At the DFT (LDA) level, HfSn2O6 (space group P-31m) shows a lowest optical phonon at the zone centre (negative if imaginary) of 96.44 cm⁻¹, a mean electronic relative permittivity of 4.458, a long-wavelength refractive index (mean over directions) of 2.111 and a birefringence (extraordinary less ordinary index) of -0.061.

According to hybrid DFT (HSE06), Heusler YPd2Sn (at p = 5 GPa) has a theoretical band gap of 0.00 eV. In the lab, YPd2Sn (Fm-3m) at ambient pressure shows a band gap of 0 eV (a metal, no gap).

At the DFT (r2SCAN) level, MgSnPAs (space group Cc, no. 9) shows a volume of 26.3 Å³ per atom.

According to DFT (LDA), zincblende CdS (space group F-43m, no. 216) ([001]–[110] shear strain: +2.25%) has an energy relative to the unstrained cell of 1.043 meV/atom and a shear stress of 0.609 GPa.

According to PBEsol+DMFT, NbO2 (space group Cm, no. 8) has a largest lasting moment of a d shell in the paramagnet of 0.199 μB, a largest instantaneous moment of a d shell of 1.476 μB and a mass enhancement of the quasiparticles of 1.177.

According to SevenNet-0 (machine-learned potential), Au3NbSe2Te2 (space group Cmm2, no. 35) (remark: without LO-TO splitting) has a highest zone-center phonon of 242 cm⁻¹.

At the hybrid DFT (HSE06) level, Ta2Ti2CN3 (space group P3m1, no. 156) (in the unit cell of Ta2W2CN3) shows a density of states within about 0.2 eV of the Fermi level of 0.210 states/eV per atom, a spin polarisation near the Fermi level of 55.77 % and a largest spin moment on one atom of 0.621 μB.

At the DFT-PBEsol level, Li2NaInCl6 (space group R3, no. 146) (-2.4% (10-10) biaxial strain) shows a lowest optical phonon at the zone centre (negative if imaginary) of 88.60 cm⁻¹.

According to DFT (r2SCAN), Ta7Pt (space group I4/mmm, no. 139) (under uniaxial strain of -1.5% in the [100] direction, other dimensions fixed) (remark: without LO-TO splitting) has a highest zone-center phonon of 196 cm⁻¹.

At the DFT-PBEsol level, Pb3MgSnTe5 (space group R3m, no. 160) shows a theoretical smallest direct gap of 0.465 eV.

At the AM05 level, TiNbCu3Al3 (space group P4mm, no. 99) shows a volume of 14.4 Å³ per atom.

According to DFT (r2SCAN), Be2Zn3CdSe2S2Te2 (space group P1, no. 1) has an electron effective mass of 0.18 electron masses.

At the SCAN0 level, AgCuMgSiSe4 (space group I-4, no. 82) shows a theoretical band gap of 2.82 eV.

According to PET-OMAD-S (machine-learned potential), BaRh2GeAs (space group Fmm2, no. 42) has a volume of 20.8 Å³ per atom.

According to AFQMC, GaAl2P2N (space group Imm2) has a cohesive energy of 4.299 eV/atom.

At the r2SCAN+rVV10 level, W2Mo2Te7Se (space group Pm, no. 6) shows a formation energy of -0.24 eV per atom.

At the HISS+SOC level, NiSn2 (space group Pnnm, no. 58) (remark: doubtful: it relaxed to a cell whose proportions differ from the given one's by over 8%) shows a theoretical band gap of 0.00 eV.

According to optB86b-vdW, SiSTe (space group R-3m, no. 166) ((0001)-plane biaxial strain: +1.5%, cell clamped out of plane) has a density of states within about 0.2 eV of the Fermi level of 0.375 states/eV per atom, an energy relative to the unstrained cell of 5.369 meV/atom and a mean in-plane stress, positive in tension of 2.420 GPa.

At the hybrid DFT (HSE06) level, In2B3N5 (space group I-4m2, no. 119) (at p = 2 GPa) shows a theoretical smallest direct gap of 1.797 eV.

According to DFT-PBEsol, RbLaO2 (space group R-3m, no. 166) has a bulk modulus of 72 GPa.

At the WC level, B8 BaO (under uniaxial strain of +2.4% in the [1-100] direction, other dimensions fixed) shows an energy relative to the unstrained cell of 4.138 meV/atom and a uniaxial stress, positive in tension of 2.665 GPa.

According to hybrid DFT (HSE06), Cd3HgS2Se2 (space group R3m) (+3% biaxial strain in the (10-10) plane, other dimensions held) has a theoretical smallest direct gap of 0.938 eV, an energy relative to the unstrained cell of 17.76 meV/atom and a mean in-plane stress, positive in tension of 3.257 GPa.

At the rVV10 level, ordered Mg0.75Cd0.25At2 (space group I-42m, no. 121) shows a formation energy of -0.86 eV per atom.

At the DFT-PBEsol level, CsNaAg2Te2 (space group P-3m1) shows a theoretical smallest direct gap of 0.569 eV.